Calculated properties

With RS-DDH, we obtain for huanzalaite (magnesium tungstate) a theoretical widest gap near the Fermi level of 5.591 eV and a theoretical gap between filled and empty levels of 5.591 eV. As measured, MgWO4 (P2/c) has a band gap of 4.06 eV (wolframite, monoclinic).